1. Al2BiLaO6 in P-3m1, No. 164: r²SCAN density ρ 6.265 g/cm³, mean nearest-neighbour distance 1.960 Å, unit-cell parameter a 3.627 Å, c-axis lattice parameter 11.58 Å, Bi-site bond length averaged over the 6 nearest neighbours 2.368 Å
2. PdTe2 in P-3m1: rev-vdW-DF2 density ρ 8.104 g/cm³, mean nearest-neighbour distance 2.726 Å, unit-cell parameter a 4.073 Å, c-axis lattice parameter 5.157 Å, Pd-site bond length averaged over the 6 nearest neighbours 2.726 Å [experiment: density 8.3 g/cm³ (Cd(OH)2 (C6) type, single crystal, X-ray density), a = 4.03, c = 5.12 Å]
3. CuInPb2 in P4/mmm, No. 123: GGA-PBEsol density ρ 10.25 g/cm³, mean nearest-neighbour distance 3.191 Å, unit-cell parameter a 4.741 Å, c-axis lattice parameter 4.273 Å, Pb-site bond length averaged over the 12 nearest neighbours 3.245 Å
4. HfO4Si in R-3m, No. 166: GGA-PBE density ρ 3.305 g/cm³, mean nearest-neighbour distance 1.748 Å, unit-cell parameter a 5.551 Å, c-axis lattice parameter 30.57 Å, Hf-site bond length averaged over the 4 nearest neighbours 1.914 Å [experiment: HfO4Si (hafnon, zircon type, I41/amd): density 7 g/cm³]
5. Ba3GeSe4 in P4/mmm, No. 123: r²SCAN density ρ 4.928 g/cm³, mean nearest-neighbour distance 3.085 Å, unit-cell parameter a 4.581 Å, c-axis lattice parameter 12.85 Å, Ba-site bond length averaged over the 6 nearest neighbours 3.257 Å
6. O7Pb3Ti2 in I4/mmm, No. 139: GGA-PBEsol density ρ 8.747 g/cm³, mean nearest-neighbour distance 2.120 Å, unit-cell parameter a 3.907 Å, c-axis lattice parameter 20.63 Å, Ti-site bond length averaged over the 6 nearest neighbours 1.960 Å
7. TiHfO4 in Cmmm: GGA-PBEsol density ρ 7.087 g/cm³, mean nearest-neighbour distance 1.982 Å, unit-cell parameter a 6.616 Å, lattice parameter b 6.665 Å, c-axis lattice parameter 3.086 Å, Ti-site bond length averaged over the 6 nearest neighbours 1.976 Å [experiment: TiHfO4 (Pbcn): density 7.21 g/cm³]
8. hexagonal O3TiZn: GGA-PBE density ρ 5.014 g/cm³, mean nearest-neighbour distance 1.916 Å, unit-cell parameter a 5.126 Å, c-axis lattice parameter 14.08 Å, Zn-site bond length averaged over the 6 nearest neighbours 2.157 Å [experiment: density 5.12 g/cm³ (298 K), a = 5.08, c = 13.933 Å (ilmenite)]
9. BiGe2In3S8 in C222, No. 21: GGA-PBE density ρ 4.947 g/cm³, mean nearest-neighbour distance 2.627 Å, unit-cell parameter a 7.784 Å, lattice parameter b 10.58 Å, c-axis lattice parameter 7.784 Å, In-site bond length averaged over the 6 nearest neighbours 2.681 Å
10. Ge4S2SeTe in Pm, No. 6, Pm-ordered, unlike-pair fraction 44%: rev-vdW-DF2 density ρ 4.941 g/cm³, mean nearest-neighbour distance 2.530 Å
11. CGe in P63/mmc, No. 194: GGA-PBEsol density ρ 6.720 g/cm³, mean nearest-neighbour distance 2.188 Å, unit-cell parameter a 3.047 Å, c-axis lattice parameter 5.203 Å, closest interatomic contact involving germanium 2.188 Å
12. C7GePb8 in P3m1, No. 156: rev-vdW-DF2 density ρ 9.266 g/cm³, mean nearest-neighbour distance 2.341 Å, unit-cell parameter a 3.797 Å, c-axis lattice parameter 26.04 Å, average distance from the Pb site to its first coordination shell 2.319 Å
13. CuCrSe2 in R-3m: GGA-PBE density ρ 6.355 g/cm³, mean nearest-neighbour distance 2.598 Å, unit-cell parameter a 3.685 Å, c-axis lattice parameter 18.23 Å, Cu-site bond length averaged over the 6 nearest neighbours 2.647 Å
14. In2IrLi in Fm-3m, No. 225: GGA-PBE density ρ 10.24 g/cm³, mean nearest-neighbour distance 2.826 Å, unit-cell parameter a 6.527 Å, Ir-site bond length averaged over the 8 nearest neighbours 2.826 Å [experiment: a = 6.464 Å (diffraction)]
15. FeKO2 in Fd-3m, No. 227: GGA-PBEsol (remark: not the ground state) density ρ 2.957 g/cm³, mean nearest-neighbour distance 2.206 Å, unit-cell parameter a 8.293 Å, Fe-site bond length averaged over the 4 nearest neighbours 1.795 Å [experiment: a = 7.958 Å (cubic, high-cristobalite related)]
16. Ca2Nb2O7 in Fd-3m, +0.5% biaxial strain in the (110) plane: GGA-PBEsol density ρ 4.428 g/cm³, mean nearest-neighbour distance 2.049 Å, minimum first-shell coordination distance d_min of Ca 2.255 Å, longest Ca bond length in the first coordination shell 2.261 Å, out-of-plane strain normal to (110) -0.287 % [experiment: unstrained Ca2Nb2O7 (P21): density 4.39 g/cm³]
17. zinc-blende SiSn: GGA-PBEsol density ρ 4.532 g/cm³, mean nearest-neighbour distance 2.595 Å, unit-cell parameter a 5.992 Å, closest interatomic contact involving tin 2.595 Å
18. CaF4Sr in R-3m, No. 166: GGA-PBEsol density ρ 3.849 g/cm³, mean nearest-neighbour distance 2.378 Å, unit-cell parameter a 3.967 Å, c-axis lattice parameter 19.35 Å, Ca-site bond length averaged over the 8 nearest neighbours 2.386 Å
19. Lu3O7Ta in C2221, No. 20: GGA-PBEsol density ρ 9.738 g/cm³, mean nearest-neighbour distance 2.074 Å, unit-cell parameter a 7.419 Å, lattice parameter b 10.30 Å, c-axis lattice parameter 7.296 Å, average distance from the Lu site to its first coordination shell 2.284 Å
20. Ga2NSb in P-4m2, No. 115: GGA-PBE density ρ 5.823 g/cm³, mean nearest-neighbour distance 2.226 Å, unit-cell parameter a 3.679 Å, c-axis lattice parameter 5.799 Å, N-site bond length averaged over the 4 nearest neighbours 2.080 Å
21. BiO3Sc in Pm-3m, No. 221: GGA-PBEsol density ρ 7.673 g/cm³, mean nearest-neighbour distance 2.181 Å, unit-cell parameter a 4.028 Å, Sc-site bond length averaged over the 6 nearest neighbours 2.014 Å
22. cubic GeSe: GGA-PBEsol density ρ 5.864 g/cm³, mean nearest-neighbour distance 2.779 Å, unit-cell parameter a 5.558 Å, Se-site bond length averaged over the 6 nearest neighbours 2.779 Å [experiment: a = 5.73 Å (high-temperature cubic B1); GeSe (Pnma): density 5.6 g/cm³]
23. HfN in P63mc: GGA-PBE density ρ 10.74 g/cm³, mean nearest-neighbour distance 2.123 Å, unit-cell parameter a 3.488 Å, c-axis lattice parameter 5.647 Å, closest interatomic contact involving hafnium 2.123 Å [experiment: HfN (NaCl type, Fm-3m): density 13.8 g/cm³ (X-ray density)]
24. CSi2 in P3m1: LDA density ρ 3.008 g/cm³, mean nearest-neighbour distance 1.926 Å, unit-cell parameter a 3.182 Å, c-axis lattice parameter 17.17 Å, C-site bond length averaged over the 4 nearest neighbours 1.918 Å